Simulation summary

- Hf4Se3S in C2: PBEsol Voigt–Reuss–Hill shear modulus 87.15 GPa, Young's modulus E in the Hill approximation 218.3 GPa, Poisson's ratio (Hill) 0.252, isotropic aggregate V_P 4.855 km/s, S-wave velocity of the polycrystalline material 2.795 km/s, elastic Debye temperature θ_D 350.7 K
- Ba2NbIrO6 in Fm-3m: LDA (remark: doubtful) hole eff. mass (directional harmonic avg.) 1.615 m0
- Ba2MgMoO6 in Fm-3m: DD-RSH-CAM calculated electronic band gap 4.5 eV; vs experimental value: band gap 2.7 eV (powder, diffuse reflectance)
- FePt4Zn in P4/mmm, -4.5% biaxial strain in the (001) plane: PET-OMat-S (machine-learned potential) mean atomic volume 14 Å^3/atom
- Au8Zn2Al in C2/m, -3% biaxial strain in the (100) plane, other dimensions held: r2SCAN calculated electronic band gap 0.0 eV
- CaC4O4 in I4_1/amd: PBEsol calculated electronic band gap 3.7 eV
- RuIrCo4 in C2/m: PBEsol density of electronic states g(E) within roughly 0.2 eV on either side of the Fermi level 1.443 states/eV per atom, spin polarization near the Fermi level -43.58 %, largest local magnetic moment (spin contribution) 1.871 μB
- Co2Pt in Cmcm, -1.2% uniaxial strain along [100]: LDA magnetic moment 1.3 μB/atom
- MnIrPt6 in I4/mmm, +2.4% biaxial strain in the (001) plane, other dimensions held: r2SCAN (remark: doubtful) energy difference ΔE with respect to the unstrained lattice 28.66 meV per atom
- Cs2TiF2I4 in C2/m: r2SCAN heat of formation -2.2 eV atom⁻¹
- NiMoCl6 in R-3: r2SCAN density ρ 3.581 g/cc, nearest-neighbor distance averaged over all atoms 2.386 Å, lattice parameter a 6.012 Å, lattice parameter c 16.33 Å, ⟨d⟩ from the Cl site to its 2 NNs 2.394 Å
- NaAu3ZrTe4 in P-42m: PBEsol mean atomic volume 30 Å^3/atom